Calculated properties

C14 Mg2Sr; r2SCAN meta-GGA; volume: 31.4 Å³/atom; vs experiment: volume 31.40 Å³/atom (diffraction)
InCo4Y in F-43m, No. 216; r2SCAN meta-GGA; volume: 14.8 Å³/atom